First-principles data

* gamma-TiCu (#129), pressurized to 16 GPa: PBEsol volume 12.6 Å³ per atom [measured: TiCu (P4/nmm) at ambient pressure: volume 14.22 Å³/atom (diffraction)]
* Co2Ni (#8): PET-OMat-S (machine-learned potential) bulk modulus 174 GPa
* L10 TiGa (P4/mmm), +1.6% biaxial strain in the (001) plane: PBEsol (remark: without LO-TO splitting) top optical phonon 268 cm⁻¹
* EuAu3 (Fm-3m): PET-OMat-S (machine-learned potential) volume 21.9 Å³ per atom
* W3MoSe4Te4 (P3m1): rev-vdW-DF2 energy of formation -0.32 eV per atom
* Sr2MnTeO6 (#87): PBEsol energy of formation -2.13 eV per atom
* gallium nitride, under uniaxial strain of -1% in the [11-20] direction: PET-OMat-S+D3(BJ) (machine-learned potential) energy relative to the unstrained cell 1.062 meV/atom, uniaxial stress, positive in tension -2.991 GPa
* ZrGe2N4 (#160), uniaxial ε_[0001] = +3%, ε_⊥ = 0: rSCAN calculated smallest direct gap 1.029 eV
* B4NPAs2 (Pmm2), at 4.5 GPa: PBE+D3(BJ) volume 13.0 Å³ per atom
* In4PAs3 (#38): PET-MAD-S 1.6 (machine-learned potential) volume 27.7 Å³ per atom
* Sr2ZrTiO6 (#225), -1% biaxial strain parallel to (111): PBEsol calculated smallest direct gap 2.427 eV
* TaNbP2 (P-6): LDA density of states within about 0.4 eV of the Fermi level 0.404 states/eV per atom
* orthorhombic calcium titanate, under uniaxial strain of +1% in the [001] direction: PBEsol longest distance from Ca to its first shell of neighbours 2.667 Å, mean transverse strain -0.272 %
* LiAuCl2 (#166), fixed LiAgCl2 cell: r2SCAN hole mass (harmonic mean over directions) 0.964 m_e
* SnSiGe2 (#6), +0.75% biaxial strain parallel to (100): r2SCAN volume 25.1 Å³ per atom
* WMoS2Se2 (#6), under uniaxial strain of +1.5% in the [100] direction: PBE+D3(BJ) (remark: without LO-TO splitting) top optical phonon 424 cm⁻¹
* MgCd3Se4 (#38), under uniaxial strain of -3% in the [100] direction: revPBE hole mass (harmonic mean over directions) 0.252 m_e, energy relative to the unstrained cell 3.790 meV/atom, uniaxial stress, positive in tension -1.334 GPa
* NbW3S8 (P63/mmc): MACE-MPA-0 (machine-learned potential) (remark: doubtful: it includes the strain energy of another functional's geometry) energy of formation -0.82 eV per atom
* LiPt6Mg (#123): PET-OMAD-S (machine-learned potential) bulk modulus 179 GPa
* HfTiSiGe (Pmm2), at 6 GPa: PBE volume 16.1 Å³ per atom
* Ba3Zr2TiO9 (#123), uniaxial ε_[110] = +1%, ε_⊥ = 0: rigid-ion Morse (force field) energy relative to the unstrained cell 1.314 meV/atom, uniaxial stress, positive in tension 2.939 GPa
* In2PBr (#187): LDA energy of formation -0.22 eV per atom
* Zr6CAs5 (#12): SevenNet-l3i5 (machine-learned potential) (remark: without LO-TO splitting) top optical phonon 524 cm⁻¹
* K2ClI (#123), fixed Tl2ClI cell: rSCAN calculated band gap 4.79 eV
* NbVO5 (Cm), -0.8% biaxial strain in the (001) plane: PBEsol volume 12.8 Å³ per atom
* Hf2TiSe4Te2 (#156), +2.4% biaxial strain parallel to (0001): r2SCAN+rVV10 (remark: doubtful) density of states within about 0.2 eV of the Fermi level 0.100 states/eV per atom
* NiPd (#221): r2SCAN volume 13.0 Å³ per atom
* iridium monosilicide (#216), pressurized to 12 GPa: PET-OMat-S (machine-learned potential) (remark: without LO-TO splitting) top optical phonon 455 cm⁻¹
* Ti2MoNiSi4 (#6): PBEsol volume 13.9 Å³ per atom
* NbWO4 (#65), under biaxial strain of +2.4% in the (001) plane, other dimensions fixed: PBE mean distance to the nearest neighbour 2.048 Å, shortest distance from W to its first shell of neighbours 2.013 Å, longest distance from W to its first shell of neighbours 2.074 Å
* SiGe (#166), uniaxial ε_[0001] = +1.5%, ε_⊥ = 0: LDA energy relative to the unstrained cell 2.523 meV/atom, uniaxial stress, positive in tension 2.596 GPa
* Ni6GeSi (#123), -1% biaxial strain parallel to (001): optB88-vdW calculated band gap 0.00 eV